Within r2SCAN, a Zn atom (neighbours O at 1.89, 1.94 and 1.98 Å; nearest metal Ga at 2.80 Å; 1.93 Å from the defect) at an O vacancy (charge +1; the missing O was bonded to 2 Ga and 1 Zn; nearest metals Zn at 1.9 Å, Ga at 2.1 Å, Ga at 2.3 Å, Ga at 3.5 Å and Zn at 3.8 Å) in amorphous Ga-Zn oxide (Ga:Zn = 2:1) (remark: not checked against measurements; a learned potential made the glass; the isotropic part lacks core polarization; this form is never the stable one in HSE06) is found to have an isotropic HFCC of ⁶⁷Zn of 122 MHz, a smallest-magnitude principal value of the ⁶⁷Zn hyperfine tensor of 110 MHz, an intermediate-magnitude principal component of the zinc-67 hyperfine interaction of 116 MHz and a principal ⁶⁷Zn HFCC (largest in magnitude) of 141 MHz. Within LAK + defect scattering theory, the nickel self-interstitial (Ni_i) in nickel silicide NiSi (No. 62) (remark: not checked against measurements) is found to have an average residual resistivity per at.% over crystal directions, dilute limit of 3.96 μΩ cm per at.%. Within HSE06 at r2SCAN's lattice, substitutional nitrogen on the oxygen site next to substitutional nitrogen on the oxygen site (NO–NO) in copper oxide Cu2O (No. 224) (tetragonal (D2d) defect with net charge -1) is found to have a mean N–Cu bond length over 4 bonds for the other of the two N atoms in the defect of 1.807 Å and an average distance between one of the two defect N atoms and 4 neighboring Cu atoms of 1.806 Å. intermetallic YPd2Ga (No. 62) (r²SCAN geometry, cell setting with c < b < a) was studied in r2SCAN + SOC + Boltzmann transport with a constant relaxation time (remark: the same calculation in r2SCAN missed its lab check on Hall coefficients for a constant mean free path), where its ordinary Hall coefficient for B ∥ a and ωcτ ≪ 1 at 295 K (RH < 0 for electrons) equals 0.980 ×10⁻¹⁰ m³/C, its ordinary low-field Hall coefficient RH for B ∥ b at 295 K (negative for electrons) equals 2.42 ×10⁻¹⁰ m³/C, its low-field ordinary Hall coeff. (295 K, B ∥ c, n-type negative) equals 2.67 ×10⁻¹⁰ m³/C and its direction-averaged initial slope dρ_H/dB of the ordinary Hall resistivity at 295 K (negative if electron-like) equals 2.02 ×10⁻¹⁰ m³/C. A substitutional chromium dopant (CrCo) in face-centered cubic Co was studied in PBEsol (remark: the same calculation in RPBE missed its lab check), where its relaxation volume ΔV_rel equals -0.6 Å³, its rate of change of formation energy with (111) in-plane biaxial tensile strain equals 14 meV/% and its ∂E_form/∂ε for [100] uniaxial loading with free lateral relaxation, tensile strain positive equals 3 meV/%. Within r2SCAN ΔSCF on r2SCAN+rVV10 geometries, a surface O atom (bonded to H and Si, and to Hf of the adsorbate; 0.3 Å below the adsorbate-free surface's top heavy atom) beside intact adsorbed HfBr4 on dried amorphous SiO2, with strained, exposed Si and 1.4 free OH per nm² (coverage 0.69 per nm²) (remark: its lab check passed, but had no case like this; one small patch, and a learned potential made the glass; the surface is metastable, as it has a lower form; at best metastable, as a reacted form is lower) is found to have an O 1s BE (vs. E_vac of the adsorbate-free surface, one-point calibration to experiment) of 539.56 eV, an oxygen 1s core-electron binding energy shift (ΔCEBE) from the same level in the substrate of 1.39 eV, an initial-state part of BE(O 1s) − BE(substrate O 1s) of 1.37 eV and a final-state relaxation term in BE(O 1s) − BE(substrate O 1s) of 0.02 eV. SiH3(NEt2) adsorbed on amorphous Al2O3 with 7.2 OH per nm² (molecular adsorption, coverage 0.90 nm⁻²) was studied in r2SCAN+rVV10 (remark: not checked against measurements; one small patch, and a learned potential made the glass; the surface is metastable, as it has a lower form), where its electronic adsorption energy ΔE_ads, exothermic negative equals -1.21 eV. Within HSE06-D3(BJ)//r2SCAN+rVV10, a full inhibitor layer of (dimethylamino)trimethylsilane (bound by SiMe3(NMe2) + H* → SiC3H9* + C2H7N) on Ge(100)-(2×1):H with one H per dimer atom (surface cell area 1.28 nm², 3.1 molecules nm⁻²) (remark: r2SCAN+rVV10 missed its lab check on layers' densities and losses; the full layer is unfavourable at 200 °C and 100 Pa; this layer may not form) is found to have a mean ΔE_rxn per molecule of -0.15 eV and a reaction energy of re-inserting the least stable molecule into the layer of 0.16 eV. The reaction O-H* + HfCl4 → O-HfCl3* + HCl at a full inhibitor layer of 3-hexyne (bound by hexyne + H* → C6H11*; 2.5 per nm²) on amorphous HfO2 with 6.7 OH/nm² (surface cell area 1.19 nm²) was studied in r2SCAN+rVV10 (remark: not checked against measurements; includes a rearrangement of the surface; one patch of a glass that a learned potential made), where its transition-state energy relative to the separated reactants equals -0.38 eV, its Ea from the adsorbed state equals 1.18 eV, its ETS(inhibited) − ETS(uninhibited), each at its best site equals 1.26 eV, its reaction energy to the adsorbed products, relative to the separated reactants equals -0.52 eV and its overall reaction energy, separated reactants to separated products equals -0.29 eV. the reaction Ni(CO)4* → Ni(CO)3* + CO* on Al/Ni-terminated NiAl(110) precovered with 5.3 CH3 per nm² (supercell area of 0.94 nm²) was studied in RPBE//rev-vdW-DF2 (remark: counts from the reactant's rearranged layer; the top may be too high, as its layer is in a higher form than the reactant's; it binds differently on the clean surface), where its transition-state energy relative to that on the clean surface, both referenced to the gas phase equals 0.64 eV. Within ωB97X-D3(BJ), gaseous Ir(C4H6) (name: (butadiene)iridium) is found to have a Hirshfeld atomic charge of Ir of 0.06 e, a Hirshfeld charge on the butadiene ligand of -0.05 e, an unpaired spin population on iridium from Hirshfeld analysis of 0.84 and a Hirshfeld spin population on the butadiene ligand of 0.16. Within scalar-relativistic PBE0, a single gas-phase pair of neutral Ca and Hg atoms (lowest electronic state found, relative to the separated-atom limit) (remark: not checked against measurements) is found to have an interaction energy at a separation of 2.2 Å of 2.920 eV, an interaction energy at a separation of 2.4 Å of 1.556 eV, an interaction energy at a separation of 2.6 Å of 0.760 eV, an interaction energy at a separation of 2.8 Å of 0.323 eV, an interaction energy at a separation of 3 Å of 0.091 eV and an interaction energy at a separation of 3.25 Å of -0.044 eV. Within r2SCAN+rVV10//rev-vdW-DF2, the dissociation step *SiClCH3 → *CH3 + *SiCl on the (0001) facet of Ru (remark: the same calculation in rev-vdW-DF2 missed its lab check) is found to have an Ea from the adsorbed reactant of 0.68 eV. Mo(CO)6 adsorbed on amorphous Si3N4 with 4.3 NH2 and 4.3 NH per nm² (1.16 nm² cell) was studied in r2SCAN+rVV10 (remark: one patch of a glass that a learned potential made; the slab has a lower form), where its d(O_ads–H_surf), shortest equals 2.25 Å and its net Bader charge on the adsorbed molecule equals -0.04 e. one arsenic atom replacing a host atom 2.0 Å beneath the (111) face of ferromagnetic nickel was studied in rev-vdW-DF2 (remark: this method missed its lab check on pure metals), where its incorporation energy of As in place of Ni (As supplied by gaseous AsH3 minus 3/2 H2, removed atom added to the ferromagnetic Ni crystal) equals -1.24 eV and its energy of segregation from the corresponding site 4.0 Å deep to this site (negative if favorable) equals 0.03 eV. Within r2SCAN, an O atom (bonded to 1 In, 1 Ga and 1 Zn at 1.90 to 2.09 Å) in underdense amorphous InGaZnO4 of density 5.53 g/cm³ (undefected host, quenched structure no. 7) (remark: such values missed their lab check; a learned potential made the glass) is found to have a ¹⁷O C_Q of 3.98 MHz and a quadrupolar asymmetry parameter ηQ of 0.33. Within r2SCAN+rVV10//rev-vdW-DF2, surface decomposition of CH3CH2CH2CH3* to CH3CH2CH2CH2* + H* on the Si termination of NbSi2(10-12) (remark: not checked against measurements) is found to have a ΔE_rxn (species adsorbed separately) of -0.52 eV. Within LDA, antipolar orthorhombic (Pbca) HfO2 with Si on 6.25% of the cation sites, with the dopants filling adjacent cation planes in turn, normal to the polar phase's b axis (stress-free, Hf30Si2O64 cell) (remark: not checked against measurements) is found to have a ΔE vs. Pca2_1 of 7.3 meV per formula unit. Within RPBE on rescaled rev-vdW-DF2 geometries, Ru in place of one N atom in the top plane of the N-terminated ε-TaN(10-11) surface (remark: the same calculation in rev-vdW-DF2 missed its lab check on pure metals) is found to have a substitution energy (Ru taken from solid Ru, N returned to gaseous NH3 minus 3/2 H2) of 1.69 eV and an energy of segregation from the corresponding site 4.8 Å deep to this site (negative if favorable) of -4.39 eV. Within r2SCAN, solute Si at the Mo(110)/bcc-Ta(110) CSL heterointerface (one solute atom per 0.63 nm², with Ta strained 1.1% and 1.1% to fit a 9:8 surface-cell match at 19.5° rotation) (remark: this method missed its lab check; an idealized interface, with no sites tried inside the Ta; an atom of the conductor has entered the other material) is found to have a ΔW_sep per solute atom (Rice-Wang), solute on the Ta fracture surface, negative for embrittlement of -0.47 eV and a change in ideal work of separation per area, solute remaining on the Ta surface of -0.12 J m-2. A C atom (bonded to 3 H and Ga; one of 2 alike) of intact adsorbed GaMe3 on Mo(110) surface with a 1/2 ML (2×1) oxygen overlayer in threefold sites (areal coverage of 0.89 per square nanometer) was studied in PBEsol ΔSCF on r2SCAN+rVV10 geometries (remark: not checked against measurements; at best metastable, as a reacted form is lower), where its C 1s CLS (ref.: C bonded to 3 H and Ga in GaMe3 gas, WF of adsorbate-free surface added) equals -1.07 eV. Measurements on Nb3Al (Pm-3n) find a = 5.182 Å (polycrystal, X-ray diffraction). A15 Nb3Al (Pm-3n) was studied in PBEsol (remark: the lattice has imaginary phonons at 295 K in one or more functionals), where its unit-cell edge length a equals 5.144 Å. Tetrakis(dimethylamido)hafnium adsorbed on a full inhibitor layer of methanethiol (bound by MeSH → CH3S* + ½ H2; 6.1 per nm²) on clean (111) facet of Cu (surface cell area 1.48 nm²) was studied in rev-vdW-DF2//r2SCAN+rVV10 (remark: not checked against measurements), where its molecular ΔE_ads (negative for binding) equals -0.59 eV. Within optB86b-vdW on r2SCAN geometries, substitutional copper on the nitrogen site (CuN) in tantalum nitride Ta4N5 (No. 87) (lowest-energy inequivalent site, rich limits bounded by the elemental phases or spontaneous vacancy formation, competing compounds not considered) (remark: not checked against measurements) is found to have a Cu impurity formation energy in the Ta-rich limit, referenced to bulk Cu of 1.48 eV and a Cu impurity formation energy in the N-rich limit, referenced to bulk Cu of 3.52 eV. Cl_O in amorphous In-Ga-Zn-O (In:Ga:Zn = 1:1:4) (site-averaged value) was studied in HSE06 (remark: a learned potential made the glass; not checked against measurements; some of its traps are shallow in r2SCAN, and may ionise in a larger cell), where its charge-state transition level (+/−) under the CBM equals -0.66 eV. the reaction SiH2Cl* → SiHCl* + H* on Mo/Si-terminated tetragonal MoSi2(110) was studied in r2SCAN+rVV10//rev-vdW-DF2 (remark: not checked against measurements), where its ΔE_rxn (species adsorbed separately) equals -0.18 eV. AlH(N(CH3)2)2 adsorbed on the (111) surface of Al3Sc terminated by both Al and Sc was studied in r2SCAN+rVV10//rev-vdW-DF2 (remark: the same calculation in rev-vdW-DF2 missed its lab check on binding energies), where its adsorption free energy in the harmonic approximation at 200 °C and 10 Pa equals -0.81 eV, its adsorption free energy in the harmonic approximation at 300 °C and 10 Pa equals -0.52 eV and its adsorption free energy in the harmonic approximation at 400 °C and 10 Pa equals -0.24 eV. (Ca, Hf)-codoped AlN in the rocksalt structure (4.17% and 4.17% of cation sites, respectively) (stress-free, Al44Ca2Hf2N48 SQS supercell, one configuration) was studied in LDA (remark: not checked against measurements), where its cell parameter a equals 4.079 Å. Within r2SCAN + T-matrix, substitutional selenium on the carbon site (SeC) in 3C-SiC (+1 charge state with 1 unpaired e⁻) (remark: not checked against measurements; the defect's scattering is probably a little low; a weak resonance can come from the cell's size; leaves out scattering by the defect's spin or reorientation; sensitive to a small gap between the defect's levels) is found to have a resonance frequency for phonon scattering of 5.1 THz. Within CCSD(T)//ωB97X-D3(BJ), the gas-phase dissociative electron attachment e⁻ + AlMe3(OH2) → AlMe3⁻ + H2O (remark: not checked against measurements) is found to have a 0 K thermochemical threshold energy of 0.69 eV. the gas-phase dissociative electron attachment e⁻ + Sb(OH) → Sb + OH⁻ was studied in CCSD(T)//ωB97X-D3(BJ) (remark: not checked against measurements), where its 0 K thermochemical threshold energy equals 1.19 eV. Interstitial titanium (Ti_i) in gallium arsenide GaAs (ground-state configuration along the migration path) was studied in r2SCAN (remark: this method missed its lab check), where its triply degenerate eigenvalue of the elastic dipole tensor (q = +1, EF = Ev, > 0 for dilatation of the crystal) equals 6.1 eV.